First-principles data

With r²SCAN+U+rVV10, we obtain for Co1 O1 (P4/nmm, No. 129) a largest site-resolved magnetic moment of 2.50 μB, a μ_0M_s of 0.00 T and an energy change from FM to the most stable non-FM ordering of -73 meV per magnetic atom. In experiments on Co1 O1 (NaCl type, Fm-3m), the ordered moment is 3.8 μB (for Co, extrapolated to 0 K). With r2SCAN, we obtain for Al1 Co1 Nb1 (Pnma, No. 62) a largest site-resolved magnetic moment of 1.47 μB, a μ_0M_s of 0.44 T, a spin polarization ratio at the Fermi energy (absolute value) of 18 % and an energy change from FM to the most stable non-FM ordering of 5 meV per magnetic atom. Calculations on Cd3 Cu8 Ga1 Gd1 Ge3 Se12 Te4 (Pm, No. 6) with r²SCAN+rVV10 (remark: the magnetic order is undecided) yield a largest site-resolved magnetic moment of 6.99 μB, a μ_0M_s of 0.11 T and an energy change from FM to the most stable non-FM ordering of -5 meV per magnetic atom. With r²SCAN+U, we obtain for Cu16 La7 O32 Zr1 (P1, No. 1) (remark: the magnetic order is undecided) a largest site-resolved magnetic moment of 0.64 μB, a μ_0M_s of 0.16 T and an energy change from FM to the most stable non-FM ordering of 1 meV per magnetic atom. Calculations on Ba2 Mn1 O3 (Pnma, No. 62) with r²SCAN+U yield a largest site-resolved magnetic moment of 3.94 μB, a μ_0M_s of 0.00 T and an energy change from FM to the most stable non-FM ordering of -27.3 meV per magnetic atom. Calculations on O8 Tl2 V3 (P4bm, No. 100) with r²SCAN+U (remark: the magnetic order is undecided) yield a largest site-resolved magnetic moment of 0.66 μB, a μ_0M_s of 0.05 T and an energy change from FM to the most stable non-FM ordering of 0.0 meV per magnetic atom. Calculations on CuV3O8 (P-1) with r²SCAN+rVV10 yield a largest site-resolved magnetic moment of 0.70 μB, a μ_0M_s of 0.00 T and an energy change from FM to the most stable non-FM ordering of -27 meV per magnetic atom. Calculations on Co1 K1 Ni2 O4 (Cmmm, No. 65) with r²SCAN+U+rVV10 yield a largest site-resolved magnetic moment of 1.67 μB, a μ_0M_s of 0.00 T and an energy change from FM to the most stable non-FM ordering of -82 meV per magnetic atom. With HSEsol, we obtain for Ag7 Bi8 Cl48 Cs16 Rh1 (Fm-3m, No. 225) (remark: the magnetic order is undecided) a largest site-resolved magnetic moment of 1.53 μB and a μ_0M_s of 0.01 T. With r²SCAN+U, we obtain for Ba1 K2 O16 P4 V2 (C2/m, No. 12) (remark: the magnetic order is undecided) a largest site-resolved magnetic moment of 0.81 μB, a μ_0M_s of 0.00 T and an energy change from FM to the most stable non-FM ordering of -1 meV per magnetic atom. With r2SCAN, we obtain for Co1 Ga1 La1 (Pnma, No. 62) a largest site-resolved magnetic moment of 1.45 μB, a μ_0M_s of 0.00 T, a spin polarization ratio at the Fermi energy (absolute value) of 0.00 % and an energy change from FM to the most stable non-FM ordering of -53 meV per magnetic atom. Calculations on K1 N6 Sc2 Ta3 (P-6m2, No. 187) with r2SCAN (remark: the magnetic order is undecided) yield a largest site-resolved magnetic moment of 0.14 μB, a μ_0M_s of 0.09 T and a spin polarization ratio at the Fermi energy (absolute value) of 71 %. With r2SCAN, we obtain for B4 Co4 U1 (P42/nmc, No. 137) (remark: the magnetic order is undecided) a largest site-resolved magnetic moment of 1.48 μB, a μ_0M_s of 0.20 T, a spin polarization ratio at the Fermi energy (absolute value) of 40 % and an energy change from FM to the most stable non-FM ordering of -10 meV per magnetic atom. With r²SCAN+rVV10, we obtain for Bi7 N8 O32 Ru1 (Cm, No. 8) a largest site-resolved magnetic moment of 1.67 μB, a μ_0M_s of 0.00 T and an energy change from FM to the most stable non-FM ordering of -2 meV per magnetic atom. With r2SCAN, we obtain for Ag1 Li2 Mn2 Si1 Te6 (C2, No. 5) a largest site-resolved magnetic moment of 4.29 μB, a μ_0M_s of 0.29 T, a spin polarization ratio at the Fermi energy (absolute value) of 100 % and an energy change from FM to the most stable non-FM ordering of 19 meV per magnetic atom. With HSE06, we obtain for Mg1 Ni7 O16 Ti4 (R-3m, No. 166) (remark: the magnetic order is undecided) a largest site-resolved magnetic moment of 1.71 μB and a μ_0M_s of 0.56 T. Calculations on GaVSiO5 (Pnma) with HSE06 yield a largest site-resolved magnetic moment of 1.52 μB, a μ_0M_s of 0.00 T and an energy change from FM to the most stable non-FM ordering of -27 meV per magnetic atom. Calculations on orthorhombic GdFeO3 with r2SCAN (remark: the magnetic order is undecided) yield a largest site-resolved magnetic moment of 6.85 μB, a μ_0M_s of 0.00 T and an energy change from FM to the most stable non-FM ordering of -150 meV per magnetic atom. In experiments on GdFeO3 (Pnma), the saturation magnetisation is 0.0094 T (orthorhombically distorted perovskite). Calculations on Au2 Cr3 Ir2 (I4/mmm, No. 139) with PBEsol yield a largest site-resolved magnetic moment of 2.19 μB, a μ_0M_s of 0.00 T, a spin polarization ratio at the Fermi energy (absolute value) of 0.00 % and an energy change from FM to the most stable non-FM ordering of -155 meV per magnetic atom. Calculations on O18 Ru5 Sr6 (P21/c, No. 14) with r2SCAN (remark: the magnetic order is undecided) yield a largest site-resolved magnetic moment of 1.33 μB, a μ_0M_s of 0.00 T, a spin polarization ratio at the Fermi energy (absolute value) of 0.00 % and an energy change from FM to the most stable non-FM ordering of -44 meV per magnetic atom. Calculations on Gd2 Mg1 O6 Zr1 (P21/c, No. 14) with HSE06 (remark: the magnetic order is undecided) yield a largest site-resolved magnetic moment of 6.86 μB, a μ_0M_s of 0.00 T and an energy change from FM to the most stable non-FM ordering of -1 meV per magnetic atom. Calculations on Co2 Ir9 Ta3 Zn4 (Cmmm, No. 65) with r2SCAN yield a largest site-resolved magnetic moment of 1.50 μB, a μ_0M_s of 0.00 T, a spin polarization ratio at the Fermi energy (absolute value) of 0.00 % and an energy change from FM to the most stable non-FM ordering of -21 meV per magnetic atom. Calculations on B2 La3 Ni13 (P6/mmm, No. 191) with r2SCAN (remark: the magnetic order is undecided) yield a largest site-resolved magnetic moment of 0.47 μB, a μ_0M_s of 0.00 T, a spin polarization ratio at the Fermi energy (absolute value) of 0.00 % and an energy change from FM to the most stable non-FM ordering of -3 meV per magnetic atom. Calculations on CaTi4SiN3 (P4/nmm) with r2SCAN (remark: the magnetic order is undecided) yield a largest site-resolved magnetic moment of 0.15 μB, a μ_0M_s of 0.00 T, a spin polarization ratio at the Fermi energy (absolute value) of 0.00 % and an energy change from FM to the most stable non-FM ordering of -1 meV per magnetic atom. With r2SCAN, we obtain for Ni2SiO4 olivine a largest site-resolved magnetic moment of 1.67 μB, a μ_0M_s of 0.00 T and an energy change from FM to the most stable non-FM ordering of -7 meV per magnetic atom. Experiment gives it an ordered moment of 2.08 μB (for Ni, 2 K, neutron powder diffraction). With r²SCAN+U+rVV10, we obtain for Cu3 O4 (C2/c, No. 15) a largest site-resolved magnetic moment of 0.63 μB, a μ_0M_s of 0.00 T and an energy change from FM to the most stable non-FM ordering of -47.3 meV per magnetic atom. With HSE06, we obtain for Co2 Mg7 O9 (Cmmm, No. 65) a largest site-resolved magnetic moment of 2.59 μB, a μ_0M_s of 0.00 T and an energy change from FM to the most stable non-FM ordering of -81 meV per magnetic atom. With r²SCAN+U+rVV10, we obtain for Cu1 O13 S4 (C2/c, No. 15) (remark: the magnetic order is undecided) a largest site-resolved magnetic moment of 0.79 μB, a μ_0M_s of 0.05 T and an energy change from FM to the most stable non-FM ordering of 0.0 meV per magnetic atom. With r²SCAN+rVV10, we obtain for Al1 As11 Mo1 Sb11 Te36 (P1, No. 1) a largest site-resolved magnetic moment of 2.14 μB, a μ_0M_s of 0.00 T and an energy change from FM to the most stable non-FM ordering of -4 meV per magnetic atom. Calculations on BaScO3 (Pm-3m) with r2SCAN yield a largest site-resolved magnetic moment of 0.34 μB, a μ_0M_s of 0.16 T, a spin polarization ratio at the Fermi energy (absolute value) of 100 % and an energy change from FM to the most stable non-FM ordering of 24 meV per magnetic atom. Calculations on As2 Mo1 Nb1 S4 (P21/m, No. 11) with r2SCAN (remark: the magnetic order is undecided) yield a largest site-resolved magnetic moment of 0.17 μB, a μ_0M_s of 0.00 T, a spin polarization ratio at the Fermi energy (absolute value) of 0.00 % and an energy change from FM to the most stable non-FM ordering of -2 meV per magnetic atom. Calculations on Ag10 F1 O16 P4 Ru1 (C2, No. 5) with r²SCANh (remark: the magnetic order is undecided) yield a largest site-resolved magnetic moment of 1.79 μB and a μ_0M_s of 0.08 T.